Computed values

At the r²SCAN level, MnTe7Se8O32 (P1) shows a bulk modulus of 35 GPa.
According to r²SCAN, ordered Cd₀.₂Zn₀.₈Te (P3m1, trigonal) has a bulk modulus of 47 GPa.
According to r2SCAN+rVV10, Y₂TeS₂ (Immm, orthorhombic) has a bulk modulus of 52 GPa.
According to r2SCAN+rVV10, Sc2SnO2 (I4/mmm) has a bulk modulus of 83 GPa.
At the r2SCAN+U level, LiAg₃Mn₂O₆ (C2/m, monoclinic) shows a bulk modulus of 138 GPa.
At the r²SCAN level, Mn₁₅Ni₁₆Pd (Fm-3m, cubic) shows a bulk modulus of 157 GPa.
According to r2SCAN+rVV10, vacancy-ordered double perovskite rubidium hexachlorozirconate (Fm-3m, cubic) has a bulk modulus of 18 GPa.
According to r²SCAN, Fe₈Co₂Ge (C2/m, monoclinic) has a bulk modulus of 169 GPa.
According to r2SCAN+U, Li₆Co₅(P₂O₇)₄ (P-1, triclinic) has a bulk modulus of 91 GPa.
At the r²SCAN level, CaNi₂Si (P6₃/mmc, hexagonal) shows a bulk modulus of 89 GPa.
According to r2SCAN+rVV10, BaPb2Cl6 (P-31m) has a bulk modulus of 24 GPa.
According to r²SCAN, Ti₂AlB₂ (P-6m2, hexagonal) has a bulk modulus of 166 GPa.
According to r²SCAN, VBe8Sn7As16 (I-4) has a bulk modulus of 69 GPa.
At the r²SCAN level, VNi₁₅Sn₄ (P4/mmm, tetragonal) shows a bulk modulus of 195 GPa.
At the r²SCAN level, Ba₃Si₂As₄ (C2/c, monoclinic) shows a bulk modulus of 41 GPa.
According to r2SCAN+rVV10, CdZn₂S₃ (Cmc2₁, orthorhombic) has a bulk modulus of 74 GPa.
According to r²SCAN, CaRh₃P₂ (C2/m, monoclinic) has a bulk modulus of 167 GPa.
At the r²SCAN level, Fe₃Al₂Ge (P-3m1, trigonal) shows a bulk modulus of 116 GPa.
According to r²SCAN, Zr6CuBi2 (P-62m) has a bulk modulus of 110 GPa.
According to r²SCAN, Ca₇TiRu₁₆O₄₈ (P31m, trigonal) has a bulk modulus of 107 GPa.
At the r²SCAN level, GdGa (Cmcm, orthorhombic) shows a bulk modulus of 67 GPa.
According to r²SCAN, Ta₃GeN (Cmcm, orthorhombic) has a bulk modulus of 249 GPa.
At the PBEsol level, Pb₇CdGa₁₆Te₁₆Se₁₆ (C2, monoclinic) shows a bulk modulus of 30 GPa.
According to r²SCAN, Pt₅Al₃ (Pbam, orthorhombic) has a bulk modulus of 221 GPa.
At the r2SCAN+rVV10 level, NaSc(SO4)2 (C2/m) shows a bulk modulus of 42 GPa.
At the r²SCAN level, CuAl₇Ru₈O₃₂ (P-1, triclinic) shows a bulk modulus of 230 GPa.
According to r²SCAN, LaNi₂GeAs (P4/nmm, tetragonal) has a bulk modulus of 125 GPa.
According to r2SCAN+rVV10, rocksalt calcium sulphide (Fm-3m, cubic) has a bulk modulus of 63 GPa. Experiment gives CaS (Fm-3m) a bulk modulus of 64 GPa (high-pressure equation of state).
At the r²SCAN level, Rb₂HgSiSe₄ (I-42m, tetragonal) shows a bulk modulus of 23 GPa.
At the r²SCAN level, CuIr₂O₆ (P321, trigonal) shows a bulk modulus of 250 GPa.
At the r²SCAN level, RbLiMgO₂ (C2/m, monoclinic) shows a bulk modulus of 59 GPa.
According to r²SCAN, Y₂FeAl₄Ge₂ (I4/mmm, tetragonal) has a bulk modulus of 92 GPa.